Simulation summary

compound, space group, case, observed, method, remark, maximum zone-center phonon frequency (no LO-TO splitting) [1/cm]
AgAlTe2, P3m1, -, -, SevenNet-0 (machine-learned potential), without LO-TO splitting, 304
t-Te, -, "(0001)-plane biaxial strain: -2.25%, cell clamped out of plane", "unstrained Te (crystalline tellurium, P3121): highest zone-centre phonon 142 cm⁻¹ (Raman scattering)", vdW-DF2, doubtful: it relaxed to a cell whose proportions differ from the given one's by over 8%; without LO-TO splitting, 119
AlBN₂, P3m1, -, -, DFT-PBE, without LO-TO splitting, 1004
YLuO3, P3m1, +2.4% biaxial strain in the (0001) plane, -, DFT-PBE, without LO-TO splitting, 494
hexagonal Na3Sb, P63/mmc, -, -, SevenNet-l3i5 (machine-learned potential), without LO-TO splitting, 181
ZrTiS4, P-3m1, -1.2% biaxial strain in the (0001) plane, -, PBE+D3(BJ), without LO-TO splitting, 378
SrNbAsS6, P312, -, -, SevenNet-0 (machine-learned potential), without LO-TO splitting, 340
SrMgOTe, Cmcm, -, -, SevenNet-l3i5 (machine-learned potential), without LO-TO splitting, 621
clausthalite (PbSe), -, "(001) biaxial strain, ε = -1.6%", "unstrained PbSe (NaCl type, Fm-3m): zone-centre TO phonon 44 cm⁻¹ (77 K)", DFT (r2SCAN), without LO-TO splitting, 58
InGaPAs, P3m1, +2.25% uniaxial strain along [0001], -, DFT-PBEsol, without LO-TO splitting, 324
InC₆, P6/mmm, -, -, PET-OMat-S (machine-learned potential), without LO-TO splitting, 1546
Al₄N₂AsSb, P4̄2m, -, -, PET-OMAD-S (machine-learned potential), without LO-TO splitting, 662
InSbSe₃, R3m, using the BiSbSe₃ cell parameters, -, PET-OMAD-S+D3(BJ) (machine-learned potential), without LO-TO splitting, 203
PbZnO2, P4/nmm, +1% biaxial strain in the (001) plane, -, DFT-PBEsol, without LO-TO splitting, 522
Cs₄TiSe₄, P4̄3m, -, -, PET-OMAD-S (machine-learned potential), without LO-TO splitting, 326
InGa₂Sb₃, Imm2, -, -, rev-vdW-DF2, without LO-TO splitting, 201
NbSn₃S₈, R3̄m, -, -, BLYP, without LO-TO splitting, 318
Cu2CdTiS4, I-42m, -2.25% biaxial strain in the (110) plane, -, DFT-PBEsol, without LO-TO splitting, 423
BaAl₂B₂O₇, R32, -, -, DFT-PBEsol, without LO-TO splitting, 1276
Al₂TaNbO₈, Pnc2, -, -, MACE-MPA-0 (machine-learned potential), without LO-TO splitting, 798
TaNbO₅, Pm, "(001) biaxial strain, ε = +2.4%", -, PET-OMAD-S (machine-learned potential), without LO-TO splitting, 796
ZnSiN₂, P3m1, "(0001) biaxial strain, ε = +1.5%", -, DFT-PBEsol, without LO-TO splitting, 984
MgCuW₂O₈, P2, -, -, CHGNet 0.3.0 (machine-learned potential), without LO-TO splitting, 771
KGaOSe, Pmm2, -, -, MACE-MPA-0 (machine-learned potential), without LO-TO splitting, 438